Calculated properties

According to rev-vdW-DF2, Tl2Sn3Se3Cl2 (Imm2) has a formation energy per atom of -0.68 eV atom⁻¹.
At the PBE level, Mn2Co2C (P4/mmm) shows a largest atom-resolved magnetic moment of 3.59 μB, a magnetization of 0.55 T, an absolute value of the spin polarization at E_F of 9 % and a ferromagnetic stabilization energy relative to the lowest competing magnetic order of -140 meV per magnetic atom.
According to HSE06, Cs2AgInCl6 double perovskite has a calculated E_gap of 2.59 eV.
According to r2SCAN, LaRh3B2 (P6/mmm) has a cell volume per atom of 13.6 Å³ per atom. Measurements on it find a volume of 13.63 Å³/atom (diffraction).
According to r²SCAN+rVV10, from the Fermi surface, ZrRuSi (P-62m) has an average plasma frequency of 4.08 eV.
According to r2SCAN, LiTmCu2O4 (P-1) has a density of 6.98 g/cc and an energy above the convex hull of competing phases of 68 meV/atom.
According to r2SCAN, NaSrP (P-62m) has a density of 3.10 g/cc and an energy above the convex hull of competing phases of -82 meV/atom.
At the G0W0 with spin-orbit coupling level, RbICl2 (R-3m) shows a calculated E_gap of 4.49 eV.
At the r²SCAN+rVV10 level, vacancy-ordered double perovskite Cs2HfCl6 shows a density of 4.00 g/cc, an energy above the convex hull of competing phases of -76 meV/atom and a crystal binding energy relative to isolated atoms of 4.20 eV atom⁻¹. In the lab, it shows a density of 3.9 g/cm³ (single crystal).
According to PBEsol, HfSn2 (P6222) has an electron–phonon coupling constant times mean square phonon energy of 63 meV² and a logarithmic average phonon frequency ω_log of 12.1 meV.
At the HSE06 level, BaCN2 (R-3m) shows a net spin moment of 0.00 μB/atom.
At the r²SCAN+rVV10, from the Fermi surface level, Sr2Au3Ga8 (I4/mmm) shows an average plasma frequency of 5.36 eV.
According to PBE with independent particles and HSE06's gap, at 589 nm, Li2Sr2As2Te (R-3m) (gap: HSE06, wavelength: 589, thickness: 500) (remark: on HSE06's gap) has a refractive index at 589 nm of 3.10 and a Δn(589 nm) of 0.696.
At the PBEsol level, BaLaAu2Sb2 (P-3m1) shows a density of 9.01 g/cc and a density of states at the Fermi level of 0.47 per eV per atom.
At the r2SCAN level, KPt2Si2 (P4/nmm) shows a cell volume per atom of 18.4 Å³ per atom.
According to optB86b-vdW, Tl3BO3 (P6_3/m) has a net spin moment of 0.00 μB/atom.
According to r2SCAN, BaZn2GeSi (I4mm) has a net spin moment of 0.00 μB/atom.
According to r²SCAN+rVV10, FeAuSe2 (I-42d) has a calculated E_gap of 0.24 eV.
According to r²SCAN, from the optical spectrum, Al6PbSi4 (R-3c) has a ħω_p (Drude) of 4.97 eV.
At the r2SCAN level, BaSr3H4I4 (P4mm) shows a density of 4.56 g/cc, an energy above the convex hull of competing phases of 13 meV/atom and a crystal binding energy relative to isolated atoms of 3.19 eV atom⁻¹.
According to PBEsol, Ac2MgO4 (Cmce) has a calculated E_gap of 2.66 eV.
According to r2SCAN, ScNi4Tl (F-43m) has a cell volume per atom of 13.5 Å³ per atom.
At the HSE06 level, Zn2P2Se6 (P-31m) shows a calculated E_gap of 1.96 eV.
At the r2SCAN level, Th4PdAg (I422) shows a density of 11.59 g/cc, an energy above the convex hull of competing phases of 18 meV/atom, a crystal binding energy relative to isolated atoms of 5.40 eV atom⁻¹ and a density of states at the Fermi level of 1.01 per eV per atom.
At the r2SCAN level, CoTh2N3 (Immm) shows a formation energy per atom of -1.43 eV atom⁻¹.
At the r2SCAN level, KNbMoN4 (I-4) shows a net spin moment of 0.00 μB/atom.
According to r2SCAN, BaCaZr2O6 (P4_2mc) has a calculated E_gap of 4.06 eV.
At the isotropic Eliashberg theory in PBEsol level, Nb2CS MAX phase (P6_3/mmc) shows an isotropic Eliashberg T_c of 5.0 K. When it is measured, the superconducting temperature is 5 K (C content x = 0.8-1).
At the r2SCAN level, CdHf(CN2)3 (P-6c2) shows a density of 4.19 g/cc, an energy above the convex hull of competing phases of 62 meV/atom and a crystal binding energy relative to isolated atoms of 5.72 eV atom⁻¹.
At the r²SCAN+D4 level, NbHS2 (P6_3/mmc) shows a smallest separation ΔE_min to the next band for near-edge hole states of 0.11 eV, a hole effective mass in the lightest direction of 0.73 m_e, a hole effective mass in the heaviest direction of 1.68 m_e, a vertical energy spacing from the valence band edge to the next band below of 0.44 eV and an average in-plane m_h* of 0.73 m_e.
At the r2SCAN level, ThGe2 (Cmcm) shows a cell volume per atom of 23.6 Å³ per atom.
At the r²SCAN with independent particles and HSE06's gap, at long wavelengths level, Hg3Ge2O5 (C2) shows a Δn(ω→0) in the IPA of 0.829 and an index of refraction n(λ → ∞) at the independent-particle level of 2.41.